When C4H3Cl2NS in P21/c, monoclinic (external pressure of 6 GPa) is calculated with r2SCAN+D3(BJ), the a-axis lattice constant is 3.685 angstrom, the b is 15.64 angstrom, the lattice constant c is 8.593 angstrom, the crystallographic density Dx is 2.254 g/cm3, the average nearest-neighbor distance ⟨dNN⟩ is 1.323 angstrom and the shortest bond length from N to its first coordination sphere is 1.295 angstrom. Experiment gives C4H3Cl2NS (P21/c) a = 4.243, b = 17.151, c = 9.164 Å (single crystal, 293 K, single-crystal X-ray diffraction, on the paper's own axes).
We ran PBEsol on Al1 In1 O7 Zn4 in P63/mmc, hexagonal (-2.4% uniaxial deformation along [1-100]) and found that its reciprocal of the direction-averaged inverse hole effective mass is 1.242 m0, its strain energy is 3.273 meV atom⁻¹ and its applied uniaxial stress (σ > 0 for tension) is -3.280 GPa.